Calculated properties

EuAuSi in I41md; DFT-r2SCAN; total magnetic moment per atom: 0.0 μ_B/atom
RuAs2Te in P-1; DFT-HSE06; calculated bandgap: 0.5 eV
RbYTe2 in R-3m; DFT-HSE06; ΔE_f: -1.6 eV/atom
sodium aurate (NaAuO2) in C2/m; DFT-HSE06; Heyd–Scuseria–Ernzerhof (HSE06) bulk modulus B: 66 GPa; modulus of rigidity from HSE06: 31 GPa; E (HSE06): 81 GPa
CrNbV2O8 in Cm; r2SCAN+U; total magnetic moment per atom: 0.4 μ_B/atom
alpha-dimagnesium tricarbide; derived from r2SCAN and from AFQMC on cohesion (with the RPA's size correction); cohesive energy per unit volume (AFQMC): 0.404 eV/Å³
L12 TiZn3 in Pm-3m, no spin; DFT-r2SCAN; atomic volume: 15 Å³ per atom [lab value: TiZn3 (Pm-3m): volume = 15.20 Å³/atom (diffraction)]
BaSrAsI in P-3m1; DFT-r2SCAN; total magnetic moment per atom: 0.0 μ_B/atom
PbScO2F in Cmcm; r2SCAN+rVV10; calculated density: 7.30 g/cm3; decomposition energy (negative if stable): 137 meV/atom; cohesive energy per atom: 5.63 eV/atom
Tc2Pt in P-62m; DFT-PBE; atomic volume: 15 Å³ per atom
Cs2BaSrI6 in R3; DFT-HSE06; calculated bandgap: 4.9 eV
Pr2AlCrO6 in R-3; DFT-r2SCAN; incompressibility: 201 GPa
ZrVF6 in R-3; r2SCAN+U; atomic volume: 17 Å³ per atom [lab value: ZrVF6 (Fm-3m): volume = 16.74 Å³/atom (diffraction)]
CoZnGe in Pnma; DFT-r2SCAN; total magnetic moment per atom: 0.0 μ_B/atom
LuNi3Ga2 in P6/mmm; DFT-r2SCAN; total magnetic moment per atom: 0.0 μ_B/atom
ZrTaN3 in Pnma, start: r²SCAN; G0W0@r2SCAN; lowest direct r2SCAN+G0W0 bandgap: 1.93 eV; G₀W₀/r²SCAN gap difference E_g(direct) − E_g(fundamental): 0.00 eV
CuUBr4 in C2/m; r2SCAN+rVV10; calculated density: 5.61 g/cm3; decomposition energy (negative if stable): 136 meV/atom; cohesive energy per atom: 3.88 eV/atom
K3CrCl5 in C2/c; r2SCAN+U+rVV10 (remark: the magnetic order is undecided); total magnetic moment per atom: 0.4 μ_B/atom
BaAgO2Cl in Fmmm; r2SCAN+rVV10; calculated density: 5.33 g/cm3; decomposition energy (negative if stable): 41 meV/atom; cohesive energy per atom: 4.13 eV/atom
needle-like strontium hafnium selenide; DFT-PBE; calculated bandgap: 0.3 eV
Na2TiCl4 in Pbam; r2SCAN+U+rVV10; total magnetic moment per atom: 0.0 μ_B/atom
RhIn4 in Amm2; DFT-r2SCAN; total magnetic moment per atom: 0.0 μ_B/atom
LaAgAu in Imm2; DFT-r2SCAN; K_0: 68 GPa; G: 15 GPa; E-modulus: 41 GPa
PtPoO4 in Pnna; r2SCAN+rVV10; calculated bandgap: 0.6 eV
NaMnF4 in P21/c; DFT-r2SCAN; maximum spin polarization of the current over all directions: 0.0 %; maximum altermagnetic spin splitting: 0.00 eV; average altermagnetic (AM) splitting of opposite-spin bands: 0.000 eV; stabilization energy of the best altermagnetic state over the best non-altermagnetic state: -10.7 meV per magnetic atom
BeMn2S4 in Fd-3m; DFT-r2SCAN; ΔE_f: -0.9 eV/atom
RhSbS4 in I41md; DFT-r2SCAN; atomic volume: 20 Å³ per atom
CrWF6 in P312; r2SCAN+U; atomic volume: 12 Å³ per atom
Cu3AlS4 in P-43m; r2SCAN+rVV10; total magnetic moment per atom: 0.0 μ_B/atom
lithium gallium sulfide (LiGaS2) in Pna21; DFT-r2SCAN; clamped-ion permittivity ε_∞ computed with the r2SCAN functional: 4.55
H2SiO in P21/m; DFT-r2SCAN; total magnetic moment per atom: 0.0 μ_B/atom
LiMgCo2H6 in P4/mmm, no spin; DFT-r2SCAN; ΔE_f: -0.2 eV/atom